Computed values

DFT-LDA predicts that SnBi2Se2Te2 (R3m) has an atomic volume of 30.0 Å^3/atom.
rev-vdW-DF2 gives α-molybdenum ditelluride (+0.5% axial strain in the [11$\bar{2}$0] direction) an atomic volume of 25.7 Å^3/atom. Experimentally, unstrained MoTe2 (P63/mmc) has a volume of 24.96 Å³/atom (diffraction).
r²SCAN predicts that In4Al2AsPSb4 (C2) (at 1 GPa) has an atomic volume of 29.7 Å^3/atom.
PET-OMat-S (machine-learned potential) gives monoclinic Cd$_3$Sc$_3$Bi$_3$SeS$_2$ (Cm) an atomic volume of 32.9 Å^3/atom.
SevenNet-l3i5 (machine-learned potential) predicts that monoclinic Ba$_2$Ag$_2$S$_2$Se (C2/m) (under biaxial strain of -1.5% in the (001) plane) has an atomic volume of 28.6 Å^3/atom.
vdW-DF3-opt1 predicts that orthorhombic scandium(III) selenide (Sc$_2$Se$_3$) (Pnma) has an atomic volume of 20.6 Å^3/atom.
GGA-PBEsol gives cubic In$_4$Sb$_3$Bi (P$\bar{4}$3m) (under biaxial strain of +3% in the (001) plane) an atomic volume of 36.3 Å^3/atom.
MACE-MPA-0 (machine-learned potential) predicts that tetragonal CdNiOS (P4/nmm) has an atomic volume of 17.9 Å^3/atom.
r²SCAN gives hexagonal TaSiC$_2$ (P6$_3$mc) an atomic volume of 12.3 Å^3/atom.
r2SCAN+rVV10 predicts that trigonal ZrMn$_2$S$_6$ (zirconium manganese sulfide) (P$\bar{3}$m1) has an atomic volume of 19.7 Å^3/atom.
MS1 gives ScTiCo4 (F-43m) an atomic volume of 12.4 Å^3/atom.
r²SCAN gives orthorhombic InGaS$_2$ (indium gallium sulfide) (Pmn2$_1$) (-2.4% axial strain in the [010] direction) an atomic volume of 23.3 Å^3/atom.
MS1 gives As2OSeS (P1, triclinic) (remark: doubtful: the cells may differ in a second way, such as a distortion that only some of them made, so their differences needn't come from the stated change) an atomic volume of 24.6 Å^3/atom.
PET-OMat-S (machine-learned potential) gives tetragonal HgPbTe$_2$ (mercury lead telluride) (P$\bar{4}$m2) an atomic volume of 42.9 Å^3/atom.
AM05 predicts that monoclinic SrBaO$_4$ (strontium barium oxide) (C2/m) has an atomic volume of 15.1 Å^3/atom.
HSE gives triclinic AgCuCdSnSeS$_3$ (P1) (under biaxial strain of -1.5% in the (010) plane) an atomic volume of 23.6 Å^3/atom.
SevenNet-0 (machine-learned potential) gives YbCo2 (Fd-3m) an atomic volume of 15.0 Å^3/atom. Experiment gives YbCo2 (Fd-3m) a volume of 15.04 Å³/atom (diffraction).
HSE predicts that monoclinic GeSi$_3$ (C2/m) has an atomic volume of 20.7 Å^3/atom.
OFR2 predicts that platinum (Pt) (+1% axial strain in the [001] direction) has an atomic volume of 15.1 Å^3/atom. In the lab, unstrained Pt (Fm-3m) shows a volume of 15.09 Å³/atom (diffraction).
PET-OMAD-S (machine-learned potential) predicts that orthorhombic TiVNb$_2$N$_2$ (titanium vanadium niobium nitride) (Imm2) has an atomic volume of 12.4 Å^3/atom.
vdW-DF2 gives TaIrRhZn (Imm2) an atomic volume of 16.2 Å^3/atom.
r2SCAN+rVV10 predicts that monoclinic strontium orthostannate (Sr$_2$SnO$_4$) (P2$_1$/m) has an atomic volume of 17.5 Å^3/atom.
PET-MAD-S 1.6 (machine-learned potential) gives rhombohedral LuInSe$_2$ (lutetium indium selenide) (R3m) an atomic volume of 27.7 Å^3/atom.
r²SCAN predicts that D019 YAl3 (P63/mmc) has an atomic volume of 19.6 Å^3/atom.
AM05 gives MgMoN2 (P63/mmc) (-1% uniaxial strain along [0001]) an atomic volume of 9.4 Å^3/atom. Experiment gives unstrained MgMoN2 (P63/mmc) a volume of 9.68 Å³/atom (298 K, diffraction).
vdW-DF2 gives orthorhombic TiTaCSi (Pmm2) an atomic volume of 14.9 Å^3/atom.
PET-OMat-S (machine-learned potential) gives CdInAlSe3Te (P1) (+1.2% uniaxial strain along [100]) an atomic volume of 30.3 Å^3/atom.
HSE12s gives trigonal MoRuIrO$_6$ (molybdenum ruthenium iridium oxide) (P3m1) an atomic volume of 9.4 Å^3/atom.
HSE gives cubic MnCoNiZn intermetallic (F$\bar{4}$3m) (remark: doubtful) an atomic volume of 12.8 Å^3/atom.
HSE gives cubic Zn$_3$Y intermetallic (Pm$\bar{3}$m) an atomic volume of 19.7 Å^3/atom. When Zn3Y (Pnma) is measured, the volume is 18.62 Å³/atom (diffraction).
DFT-LDA gives Cd3HgZn2S6 (P3m1) an atomic volume of 22.0 Å^3/atom.
r²SCAN gives cubic carbon (C) (Fd$\bar{3}$m) (under biaxial strain of -3% in the (110) plane) an atomic volume of 5.3 Å^3/atom. In the lab, unstrained C (Fd-3m) shows a volume of 5.67 Å³/atom (303 K, diffraction).